Computed values

We ran hybrid DFT (HSE06) on zinc manganese oxide (space group I4₁/amd, tetragonal) and found that its atomic volume is 10.8 Å^3/atom. Measurements on ZnMn2O4 (I41/amd) find a volume of 10.80 Å³/atom (diffraction). When Ba2 Br2 Te1 (space group P-3m1, trigonal) is calculated with r²SCAN+rVV10, the E_f is -2.35 eV atom⁻¹. We ran DFT (r2SCAN) on ordered Mg₀.₂Hg₀.₈Te (space group I-4m2, tetragonal) and found that its E_f is -0.37 eV atom⁻¹. We ran DFT (r2SCAN) on the (321) face of Fe₈Co intermetallic (space group I4/mmm, tetragonal) and found that its surface energy per unit area is 2.73 J m-2.